Computed values

HSE06 hybrid DFT run on tetragonal NpLuO4 (space group #141) (remark: the magnetic order is undecided) finished: total magnetic moment per atom = 0.0 μB/atom
r2SCAN meta-GGA run on tetragonal Sc16Ge11Se (space group #81) (remark: the magnetic order is undecided) finished: total magnetic moment per atom = 0.1 μB/atom
HSE06 hybrid DFT run on monoclinic BaRuS2O8 (space group #12) finished: heat of formation = -1.7 eV atom⁻¹
the study of a defect (r²SCAN, against HSE06's band edges, with one trapped carrier's self-interaction removed) run on rhombohedral Be4BO4N (space group #160), Li dopant on a Be site (Li_Be) finished: defect formation energy at mid-gap under the most favorable growth conditions = -0.66 eV
HSE06 hybrid DFT run on rhombohedral GeAs2Te4 (space group #166) finished: calculated VBM–CBM gap = 0.5 eV
r2SCAN meta-GGA run on pyrochlore Ru2Hg2O7 finished: cell volume per atom = 12 Å³/atom; vs expt.: volume 12.06 Å³/atom (293 K, diffraction)
r2SCAN meta-GGA run on ZnGeSe3 (space group P2221), (201) surface (remark: may be polar) finished: specific surface energy = 0.5 J/m2
r²SCAN+U run on manganochromite (manganese chromite), (100) surface (remark: may be polar) finished: specific surface energy = 2.0 J/m2
r²SCAN+rVV10 run on monoclinic InSc2CuS4 (space group #10) finished: bulk modulus B = 66 GPa
r²SCAN+rVV10 run on Mg3CdSc8Se16 (space group P-4m2) finished: elastic shear modulus = 22 GPa, Young's modulus of elasticity = 60 GPa
r2SCAN meta-GGA run on MgRuB2 (space group Pnma), (011) surface finished: specific surface energy = 2.0 J/m2
r2SCAN meta-GGA run on monoclinic In4Au11AgPd20Ti4 (space group #3) finished: heat of formation = -0.4 eV atom⁻¹
r2SCAN meta-GGA run on alpha-VBiPbO5 finished: elastic shear modulus = 18 GPa, Young's modulus of elasticity = 42 GPa
r²SCAN+rVV10 run on hexagonal Na3As (sodium arsenide) (space group #185), (11-20) surface finished: specific surface energy = 0.4 J/m2
r2SCAN meta-GGA run on orthorhombic W3ScB4 (space group #38) finished: total magnetic moment per atom = 0.0 μB/atom
r²SCAN with spin-orbit coupling run on orthorhombic CdMg2Sb2 (space group #73), temperature: 300, doping: 20 finished: electron conductivity effective mass m*c (n = 10²⁰ cm⁻³, T = 300 K) = 0.31 m₀, (S²σ)_max for electron doping (CRTA, τ = 10 fs, T = 300 K) = 1.6 μW/(cm K²), peak thermoelectric power factor (PF) for electrons along the most favorable axis at 300 K with a constant relaxation time of 10 fs = 1.9 μW/(cm K²), hole conductivity effective mass m*c (p = 10²⁰ cm⁻³, T = 300 K) = 0.57 m₀, maximum p-type power factor at 300 K (τ = 10 fs) = 6.0 μW/(cm K²), peak thermoelectric power factor (PF) for holes along the most favourable axis at 300 K with a constant relaxation time of 10 fs = 6.3 μW/(cm K²)
r2SCAN meta-GGA run on monoclinic Hf6Ra2N9 (space group #14), (100) surface finished: specific surface energy = 0.2 J/m2
r²SCAN+rVV10 run on monoclinic In23MnAs8Se23Br (space group #8), (010) surface finished: specific surface energy = 0.6 J/m2
DD-RSH-CAM with spin-orbit coupling run on CdIn2SnP4 (space group I-4) finished: calculated VBM–CBM gap = 1.2 eV
HSE06 hybrid DFT run on Cs3RbPtTe (space group Pmc21) finished: calculated smallest direct gap = 2.44 eV
r2SCAN meta-GGA run on triclinic Zr31CrO15N33 (space group #1) (remark: the magnetic order is undecided) finished: largest site-resolved magnetic moment = 0.90 μB
r2SCAN meta-GGA run on Hf3TaPb2B6 (space group P3m1) finished: heat of formation = -0.7 eV atom⁻¹
r2SCAN meta-GGA run on BaCuScSe3 (space group Cmcm) finished: cell volume per atom = 24 Å³/atom
r2SCAN meta-GGA run on hexagonal WTaSi4 (space group #181), (0001) surface finished: specific surface energy = 2.3 J/m2
a fit to the RPA's screening (on r²SCAN's bands) run on hexagonal AgKRbSeCl (space group #186) finished: range-separation parameter μ = 1.16 Å⁻¹
r2SCAN meta-GGA run on tetragonal InAu3Sb2 (space group #139) finished: elastic shear modulus = 16 GPa, Young's modulus of elasticity = 45 GPa
r2SCAN meta-GGA run on cubic Zn3Cu3Mg (space group #217) finished: total magnetic moment per atom = 0.0 μB/atom
r²SCAN+rVV10 run on Tl4CaTe3 (space group I4/mcm) finished: ρ_calc = 8.10 g/cm3, decomposition energy ΔEd (compound minus competing phases) = 13 meV atom⁻¹, energy of cohesion = 3.12 eV atom⁻¹
r2SCAN meta-GGA run on triclinic TcSn4Ti14PbO40 (space group #2) finished: bulk modulus B = 193 GPa
r²SCAN+rVV10 run on monoclinic Sr5O4 (space group #12) finished: bulk modulus B = 68 GPa
DFT (PBEsol) run on mullite-type Al4Bi2O9, (010) surface finished: ionisation energy = 5.6 eV
the study of a defect (r²SCAN, against HSE06's band edges, with one trapped carrier's self-interaction removed) run on orthorhombic BeZn2S3 (space group #36), P dopant on a S site (P_S) finished: defect formation energy at mid-gap under the most favorable growth conditions = 0.45 eV